| compound | symmetry | system | method | remark | result | observed |
|---|---|---|---|---|---|---|
| orthorhombic iron disilicide | - | - | RS-DDH | - | calculated widest band gap in the vicinity of the Fermi level 1.166 eV; calculated highest occupied to lowest unoccupied eigenvalue gap 1.166 eV | band gap 0.87 eV (β, orthorhombic, 298 K, direct) |
| In4Pd2Rh | I4/mmm, tetragonal | neutral C interstitial defect, 28-atom cell | r²SCAN | - | electronic density of states near the Fermi level (within about 0.4 eV) 0.417 states/eV per atom | - |
| Zn2Pt3Ti2 | R-3m, rhombohedral | - | SevenNet-0 (machine-learned potential) | - | isotropic shear modulus μ (Hill approximation) 16.52 GPa; VRH-averaged elastic modulus E 47.42 GPa; elastic stiffness c11 172.9 GPa; elastic stiffness c12 140.6 GPa; elastic stiffness c13 75.87 GPa; elastic stiffness c33 176.8 GPa | - |
| tetragonal SrTiO3 | I4/mcm | V substituting for Sr, 1 in 8 | r²SCAN | - | unit-cell parameter a 5.484 angstrom; cell parameter along the c axis 7.790 angstrom; average nearest-neighbor distance at the 12-coordinate dopant site 2.706 angstrom; volume change per atom -1.703 % | - |
| RuAl2 | I4/mmm | Mg substituting for Al, 1 in 18 | SCAN+rVV10 | - | ΔE_sub 1.1 eV | - |
| Ga6P5Sb | Cm, monoclinic | - | MACE-MPA-0 (machine-learned potential) | - | Debye temperature from elastic constants 308.7 K | - |
| Al3Fe4(001) surface | I4/mmm, tetragonal | 9.8 Å film | LDA | doubtful | DOS spin polarization near EF -29.68 % | - |
| AuPdPtTi(100) surface | I-4m2, tetragonal | 5.9 Å film | EAM (force field) | - | E_surf 1.5 J/m2 | - |
| Bi2CdRa2 | Ibam, orthorhombic | neutral Bi vacancy defect, 30-atom cell, from the pure elements | HSE06 | doubtful: it includes the strain energy of another functional's geometry | defect formation energy 2.4 eV | - |
| tetragonal antiperovskite Cr3NAs | - | - | PET-OMat-S (machine-learned potential) | - | ΔEf -0.3 eV atom⁻¹ | - |
| Rh2Ga2Ge | P-3m1 | - | PBEsol | - | electronic density of states near the Fermi level (within about 0.4 eV) 0.518 states/eV per atom | - |
| CuAuPt2(11-20) surface | P63/mmc, hexagonal | 6.9 Å film | PBEsol | - | E_surf 1.9 J/m2 | - |
| BiIn2Pd4Zr4Sb | I-4, tetragonal | - | HSE06 | doubtful | average electron effective mass 0.44 mₑ | - |
| Cu3BaS3 | R-3, rhombohedral | substitutional P on the S site, 1 in 12 | PET-OMAD-S (machine-learned potential) | - | ΔE_sub 1.3 eV | - |
| Mn4Be3Si3O12Se | P-43n, cubic | - | HSE06 | not the ground state | calculated bandgap 4.0 eV | - |
| AgCs3F4 | Immm, orthorhombic | - | r²SCAN | - | volume per atom 24 Å³ per atom | - |
| Zr4ZnN3 | P63/mmc | Mg substituting for Zn, 1 in 6 | r²SCAN | - | ΔE_sub 0.6 eV | - |
| VTaO5 | P-1, triclinic | - | vdW-DF | doubtful: it includes the strain energy of another functional's geometry | enthalpy of mixing ΔH_mix from the C2/c end members Ta2O5 and V2O5 20.90 meV atom⁻¹ | - |
| MnCoFe3Ni3 | I4mm | - | HSE06 | doubtful: it includes the strain energy of another functional's geometry | ΔEf -0.1 eV atom⁻¹ | - |
| Al7AgCa2 | P-4m2, tetragonal | substitutional Cd on the Ag site, 1 in 4 | PBEsol | - | ΔE_sub 0.3 eV | - |
| β-OsP4 | P-1 | S substituting for P (site 4 of 6), 1 in 36 | r²SCAN | - | calculated widest band gap in the vicinity of the Fermi level 0.517 eV; calculated highest occupied to lowest unoccupied eigenvalue gap 0.514 eV | undoped OsP4 (h, triclinic, P-1): band gap 0.6 eV (powder, 450 to 500 K, thermal gap, twice the resistivity activation energy, resistivity vs temperature) |
| hexagonal perovskite barium nickelate | - | substitutional Au on the Ni site, 1 in 6 | PBEsol+DMFT | - | largest long-lived d-shell local moment in the paramagnetic state 0.620 Bohr magnetons; highest instantaneous on-site magnetic moment of the d electrons 1.267 Bohr magnetons | - |
| Al8Cu4Zr | C2/m, monoclinic | substitutional Ga on the Al site (12-fold site), 1 in 16 | r²SCAN | - | electronic density of states near the Fermi level (within about 0.4 eV) 0.312 states/eV per atom | - |
| ordered GeS0.5Se0.5 | P21/c, monoclinic | ultrathin sheet, 2 layers | GW (G0W0@r2SCAN) | - | calculated bandgap 2.0 eV | bulk GeS0.5Se0.5 (alloy, Pnma): band gap 1.38 eV (polarised absorption and photoreflectance) |
| zinc-blende Si0.5Ge0.5 | - | substitutional Nb on the Si site, 1 in 27 | vdW-DF-cx | doubtful: it includes the strain energy of another functional's geometry | ΔE_sub 3.0 eV | - |
| SrScSn | P4/nmm | (100) surface, 7.2 Å film | WC | - | workfunction 3.1 eV | - |
| Al2Mo4WTa | R-3m, rhombohedral | neutral antisite Al on the Mo sublattice (8-fold site), 32-atom cell | PBEsol | - | electronic density of states near the Fermi level (within about 0.4 eV) 0.872 states/eV per atom | - |
| AlPt2Mn | - | slab cut parallel to the (110) plane, about 12 Å thick | BEEF-vdW | not the ground state | workfunction 4.8 eV | - |
| ordered Hf0.5Ti0.5Ni(11-20) surface | R-3m, rhombohedral | 8.3 Å film | r²SCAN | - | calculated bandgap 0.0 eV | - |
| Mo3Si4Ge2 | C2, monoclinic | - | HSE03 | - | calculated bandgap 0.3 eV | - |
| HgCu2Rh3Mg15 | C2/m, monoclinic | - | HSE06 | - | electronic density of states near the Fermi level (within about 0.4 eV) 0.359 states/eV per atom; enthalpy of mixing ΔH_mix from the P4/mmm end members Mg5RhCu and Mg5RhHg 3.378 meV atom⁻¹ | - |
| ordered Fe3Ga0.5Al0.5 | P4/mmm, tetragonal | substitutional Ge on the Al site, 1 in 4 | SevenNet-l3i5 (machine-learned potential) | - | ΔE_sub 0.2 eV | - |